compound, symmetry, theory, volume [Å³/atom], lab value
Ag3 Bi3 Ni1 Sc1, Pmmn, r2SCAN+rVV10, 21.9, -
AgGaNb2S5, Pmmm, r2SCAN+rVV10, 18.6, -
Cs2PbCdO4, I-4, DFT-r2SCAN, 21.9, -
Cr18 Ta7 Ti3 V2, R3m, DFT-r2SCAN, 13.6, -
As3 Cr1 Fe3, C2/m, r2SCAN+rVV10, 14.9, -
B3 N5 Sc2, P21, DFT-r2SCAN, 9.7, -
B1 O3 Y1, Pnma, DFT-r2SCAN, 12.0, B1 O3 Y1 (Cmcm): volume 10.89 Å³/atom (diffraction)
B4 Os1 Zr1, Pbam, DFT-r2SCAN, 9.6, -
Fe1 Se2, P-3m1, r2SCAN+rVV10, 19.5, "Fe1 Se2 (Pnnm): volume 16.48 Å³/atom (50 K, diffraction)"
Fe2 Nb1 Sb1, P-4m2, r2SCAN+rVV10, 15.6, -
AgInS2, Pnma, DFT-r2SCAN, 21.1, AgInS2 (R-3m): volume 19.76 Å³/atom (diffraction)
Ca3 Ge1 S5, Cmc21, DFT-r2SCAN, 22.8, -
Mo9 Si1, I41/a, DFT-r2SCAN, 15.3, -
Cs5Au6, P4/mmm, DFT-r2SCAN, 35.5, -
Au3 Rh1 Sb2, P1, r2SCAN+rVV10, 19.8, -
Co1 F7 Mo1, P1, r2SCAN+U+rVV10, 12.8, -